PBEsol gives the (110) surface of B2 CoFe (Pm-3m) (6.0 Å film) a workfunction of 4.05 eV.
PBE gives a (11-20)-oriented surface of Ge3Si2C3 (No. 156) (slab thickness = 8.2 Å) a workfunction of 4.59 eV.
PBE predicts that a (0 0 1)-oriented surface of WCoB (No. 62) (slab thickness = 9.8 Å) has a workfunction of 4.15 eV.
PBEsol predicts that a (1 1 0)-oriented surface of Sn2S3Te (No. 44) (slab thickness = 16.3 Å) (remark: doubtful) has a workfunction of 5.30 eV.
PBE predicts that the (010) surface of IrPtSi2 (P21/m) (3.6 Å film) has a workfunction of 4.75 eV.
PBE predicts that the (11-20) surface of HfVN2 (P-6m2) (5.9 Å film) has a workfunction of 3.70 eV.
PBE gives a (1 1 1)-oriented surface of NiTi2 (No. 225) (slab thickness = 13.5 Å) a workfunction of 2.95 eV.
PBE gives a sheet of ZrSeTe (P3m1) (1 layer) a workfunction of 4.93 eV.
r2SCAN gives the (110) surface of PdSe2 (Pa-3) (9.0 Å film) a workfunction of 4.97 eV. Measurements on PdSe2 (puckered pentagonal layered, Pbca) find a work function of 4.88 eV (film, 20 layers, Kelvin probe force microscopy).
PBE gives a (11-20)-oriented surface of Co2NiSi6 (No. 164) (slab thickness = 5.7 Å) a workfunction of 4.82 eV.
PBEsol gives a (0 1 0)-oriented surface of Nb2Cr2CN (No. 11) (slab thickness = 9.1 Å) (remark: doubtful: a missing or small moment may come from starting with too little spin, or none) a workfunction of 4.03 eV.
PBE gives a (1 0 0)-oriented surface of W3Ge2Si4 (No. 42) (slab thickness = 4.6 Å) a workfunction of 4.71 eV.
PBE predicts that the (110) surface of bcc Fe (Im-3m) (17.7 Å film) has a workfunction of 4.81 eV. Experiment gives the (110) surface of Fe (Im-3m) a work function of 5.05 eV (bcc, single crystal, (110) face).
PBEsol predicts that a (0001) surface slab of Pb (~15 Å thick, outermost Pb replaced by Sb) has a workfunction of 4.56 eV.
PBE predicts that a (1 0 0)-oriented surface of GaBP2 (No. 115) (slab thickness = 8.8 Å) has a workfunction of 4.77 eV.
PBEsol gives a (0 1 0)-oriented surface of HfWO4 (No. 65) (slab thickness = 3.5 Å) a workfunction of 4.65 eV.